Computed values

Formula; Space group; System; Theory; Remark; Result; experiment
platinum palladium nickel silicide (PtPd2NiSi4); Pm; +2% (001) biaxial strain, out-of-plane dimension fixed; LDA; -; "average nearest-neighbor distance ⟨dNN⟩ 2.373 Å; shortest Pd–X distance (X in the first shell) 2.414 Å; distance from palladium to the furthest atom in its first coordination sphere 2.878 Å"; -
calcium aluminum zirconium oxide (CaAl2ZrO6); P4/mmm; -; PBEsol; -; E_form -3.01 eV per atom; -
rubidium samarium iron sulfide (RbSmFeS3); Cmcm; -; PBE; -; E_form -1.56 eV per atom; -
CdBrI; -; two-dimensional crystal; PBE0@PBE; -; theoretical direct band gap 4.323 eV; -
intermetallic NiCu; Pm-3m; -; WC; doubtful; magnetization M 0.11 μB per atom; -
In2AlAsSb2; C2/m; -; r2SCAN; -; density of states within about 0.4 eV of the Fermi energy 0.306 states/eV per atom; -
intermetallic AgCuAl6; P-6m2; 2.5 GPa; r2SCAN; -; theoretical band gap Eg 0.00 eV; -
WTaS2Te2; -; sheet; vdW-DF-cx; doubtful; WF 4.83 eV; -
Zn7S2Se5; R3m; +0.75% axial strain in the [0001] direction; PBE; -; "elastic strain energy 0.307 meV per atom; uniaxial normal stress (compression negative) 0.715 GPa"; -
intermetallic Fe2Co3Ni3; Pmmm; -; PBEsol; -; average volume per atom 10.6 A^3/atom; -
lanthanum yttrium oxide (La5YO9); R3; -; PBE; -; E_form -3.45 eV per atom; -
GeBiSb3S7; P3m1; -; HSE06@PBE; -; theoretical band gap Eg 0.77 eV; -
hafnium zirconium vanadium sulfide (HfZrV2S8); P2/m; moments aligned ferromagnetically; PBE+D3(BJ); -; "density of states within about 0.4 eV of the Fermi energy 0.490 states/eV per atom; spin polarization around the Fermi energy 68.03 %; maximum spin magnetic moment on a single atom 1.049 Bohr magnetons"; -
niobium chromium silicide (NbCrSi); P-62m; -; PET-OMat-S (machine-learned potential); -; E_form -0.50 eV per atom; -
WSSe; P-3m1; -1.2% axial strain in the [1-100] direction; PBE+D3(BJ); -; "elastic strain energy 1.959 meV per atom; uniaxial normal stress (compression negative) -2.699 GPa"; -
MgO; R-3m; -; rigid-ion Morse (force field); -; average volume per atom 9.6 A^3/atom; MgO (Fm-3m): volume = 9.34 Å³/atom (300 K, diffraction)
TiSn2S3Se3; P3m1; -2.4% biaxial strain in the (0001) plane, other dimensions held; r2SCAN+D3(BJ); -; "average nearest-neighbor distance ⟨dNN⟩ 2.558 Å; shortest Ti–X distance (X in the first shell) 2.552 Å; distance from titanium to the furthest atom in its first coordination sphere 2.553 Å"; -
SrTiO3; P4/mbm; +1.6% biaxial strain in the (110) plane; PBEsol; -; "unit-cell parameter a 5.529 Å; lattice parameter c 3.958 Å; mass per unit volume 5.037 g/cm^3; average nearest-neighbor distance ⟨dNN⟩ 2.116 Å; shortest O–X distance (X in the first shell) 1.930 Å; distance from oxygen to the furthest atom in its first coordination sphere 1.979 Å"; unstrained SrTiO3 (cubic, Pm-3m): density = 5.1 g/cm³ (298 K)
tin selenide (SnSe2); -; two-dimensional crystal, +2.4% in-plane uniaxial strain perpendicular to the shortest lattice vector; PET-OMat-S (machine-learned potential); -; "elastic strain energy 3.898 meV per atom; uniaxial stress (tension positive) 1.178 N/m"; -
Mo2SSe2Te; P3m1; (0001) biaxial strain, ε = +0.75%; LDA; doubtful: the gap is so narrow that the bands may be inverted; electron effective mass 0.59 m₀; -
VSnTe4; -; sheet; PBEsol; -; WF 4.95 eV; -
Ga2Al2NSb3; P-4m2; -; PBEsol; without LO-TO splitting; highest phonon wavenumber at q = 0 (without LO–TO splitting) 352 cm⁻¹; -
SnZnS2; R3m; -; rev-vdW-DF2; -; "unit-cell parameter a 3.833 Å; lattice parameter c 23.25 Å; mass per unit volume 4.180 g/cm^3; average nearest-neighbor distance ⟨dNN⟩ 2.439 Å; shortest S–X distance (X in the first shell) 2.261 Å; distance from sulfur to the furthest atom in its first coordination sphere 2.617 Å"; -
HfZr3C2N2; Cm; (100) biaxial strain, ε = +1.5%; WC; -; density of states within about 0.2 eV of the Fermi energy 0.266 states/eV per atom; -